DFT results

Calculations on AlBN4Y2 in P3m1, No. 156 (under 8 GPa pressure) with PET-OMAD-S (machine-learned potential) yield an average volume per atom of 12 Å³ per atom. Calculations on rhodochrosite (MnCO3) in R-3c with SevenNet-l3i5 (machine-learned potential) yield an average volume per atom of 11 Å³ per atom. In experiments on it, the volume is 10.28 Å³/atom (diffraction). Calculations on Co3Cu4Ti in P3m1 with SevenNet-0 (machine-learned potential) yield an average volume per atom of 12 Å³ per atom. Calculations on Na3As-type Na3Sb (+2% uniaxial deformation along [1-100]) with PET-OMat-S (machine-learned potential) yield an average volume per atom of 30 Å³ per atom. In experiments on unstrained Na3Sb (P63/mmc), the volume is 29.48 Å³/atom (diffraction). Calculations on Pb3ZrHf2O9 in P-3m1 with r²SCAN+rVV10 yield an average volume per atom of 14 Å³ per atom. With PET-OMat-S (machine-learned potential), we obtain for Ag3In4 in I4/mmm, No. 139 an average volume per atom of 22 Å³ per atom. With PET-OMat-S+D3(BJ) (machine-learned potential), we obtain for AlBP2 in P3m1 an average volume per atom of 16 Å³ per atom. Calculations on epsilon-Ti2N in P42/mnm (-3% uniaxial strain along [100]) with GFN1-xTB (tight binding) yield an average volume per atom of 12 Å³ per atom. Measurements on unstrained Ti2N (P42/mnm) find a volume of 12.37 Å³/atom (diffraction). Calculations on cubic BaO3Ti (ε_biax = +1.2% in the (001) plane) with CHGNet 0.3.0 (machine-learned potential) yield an average volume per atom of 13 Å³ per atom. In experiments on unstrained BaO3Ti (Pm-3m), the volume is 12.86 Å³/atom (diffraction). Calculations on CsO6Os2 in Fd-3m, No. 227 with DFT (PBE) yield an average volume per atom of 15 Å³ per atom. With GFN1-xTB (tight binding), we obtain for GaIn2P3 in P3m1, No. 156 an average volume per atom of 25 Å³ per atom. With PET-OMat-S (machine-learned potential), we obtain for In6PNAs4 in Pmm2 (-2.4% biaxial strain in the (001) plane) an average volume per atom of 26 Å³ per atom.